First-principles data

[r²SCAN] YWN3 (R3c), -2% uniaxial strain along [11-20]: strain averaged over the two transverse directions = 0.899 %
[PET-OMat-S (machine-learned potential)] TiAgSn (F-43m) (remark: not the ground state): formation energy = 0.1 eV/atom
[optB88-vdW] cubic MgO2, -0.5% biaxial strain parallel to (001): cell volume per atom = 10 Å3/atom
[PET-OMat-S (machine-learned potential)] Cs6OTe2 (No. 164): cell volume per atom = 45 Å3/atom
[DD-RSH-CAM] ScAl5N6 (No. 157): calculated bandgap energy = 5.9 eV
[v2-sregTM] Sc2MnNi2Sn (No. 164), fixed Sc2MnRu2Sn cell: density of states within about 0.2 eV of the Fermi energy = 0.670 states/eV per atom, electron spin polarization in an energy window around EF = -8.90 %, maximum atom-resolved spin moment = 3.686 μB
[r²SCAN+SOC] ordered EuSe0.25Te0.75 (No. 166): magnetic moment = 3.5 μB/atom
[WC] CrB2 (No. 194): calculated bandgap energy = 0.0 eV [expt.: CrB2 (P6/mmm): band gap = 0 eV (a metal, no gap)]